Computed values

crystal; space group; functional; volume [Å³ per atom]; lab value
ScPdAg; Cmcm; DFT (PBEsol); 17.0; -
manganese iron zinc nitride (MnFe2ZnN); P4/mmm; hybrid DFT (HSE06); 11.9; -
tantalum lead sulfide (TaPbS2); Cmcm; MACE-MPA-0 (machine-learned potential); 22.3; -
orthorhombic Cd2SnO4; -; DFT (PBEsol); 12.6; volume 12.51 Å³/atom (diffraction)
intermetallic Sc6Ni3PtCu6; P-6; DFT (r2SCAN); 16.0; -
HfZr3O8; P422; MACE-MPA-0 (machine-learned potential); 11.5; -
Fe2CuAl3; P4/mmm; MACE-MPA-0 (machine-learned potential); 12.1; -
rubidium sodium rhodium fluoride (Rb2NaRhF6); Fm-3m; DFT (PBEsol); 15.2; volume 15.31 Å³/atom (diffraction)
intermetallic MoPd5Cu2; Fmmm; EAM (force field); 14.6; -
Cs4Pb4I9Br3; Pm; PET-MAD-S 1.6 (machine-learned potential); 44.3; -
PtSeO4; Cmcm; SevenNet-0 (machine-learned potential); 12.9; -
Sr2AlGeAs; P21/m; DFT (r2SCAN); 29.8; -
strontium arsenide (SrAs3); C2/m; MACE-MPA-0 (machine-learned potential); 25.5; -
InGa4P3NSb; Cm; DFT (r2SCAN); 20.6; -
Si3Ge2Sn; Cm; DFT (r2SCAN); 23.1; -
calcium iridium platinum nitride (Ca2IrPtN2); Pmmm; PET-OMat-S (machine-learned potential); 17.1; -
intermetallic VRh; P4/mmm; SevenNet-0 (machine-learned potential); 13.7; volume 13.58 Å³/atom (diffraction)
Ti5Mn4Cu; P4/mmm; PET-OMat-S (machine-learned potential); 13.6; -
intermetallic Mn2FeGa; Fm-3m; MACE-MPA-0 (machine-learned potential); 12.6; -
barium zinc nickel oxide (Ba3Zn2NiO6); C2; hybrid DFT (HSE06); 16.8; -
Rb4Cd4O2SeS3; P1; DFT (r2SCAN); 25.9; -
ScGe2; P21/m; DFT (PBEsol); 17.8; -
intermetallic CaZn2Sn2; I4/mmm; DFT (PBEsol); 22.8; -
Tl2TeCl2Br4; C2/m; r2SCAN+rVV10; 30.8; -